LaRuSi (P4/nmm): calculated and measured properties

Volume: measured: 20.92 Å³/atom (diffraction) | calculated: vdW-DF-cx 20.97 Å³/atom; HSE06 hybrid DFT 21.57 Å³/atom; DFT (PBE) 21.65 Å³/atom; r2SCAN+rVV10 21.25 Å³/atom; HISS 21.64 Å³/atom; DFT (PBEsol) 20.76 Å³/atom; optB86b-vdW 21.05 Å³/atom; PET-OMat-S (machine-learned potential) 21.73 Å³/atom; vdW-DF3-opt2 21.13 Å³/atom; BEEF-vdW 21.5 Å³/atom; r2SCAN meta-GGA 21.61 Å³/atom; PET-MAD-S 1.6 (machine-learned potential) 21.52 Å³/atom; SevenNet-0 (machine-learned potential) 21.44 Å³/atom; rev-vdW-DF2 21.09 Å³/atom
Lattice constant a: measured: 4.211 Å (diffraction) | calculated: DFT (PBE) 4.254 Å; r2SCAN meta-GGA 4.247 Å; DFT (PBEsol) 4.21 Å
Lattice constant c: measured: 7.078 Å (diffraction) | calculated: r2SCAN meta-GGA 7.183 Å; DFT (PBE) 7.154 Å; DFT (PBEsol) 7.029 Å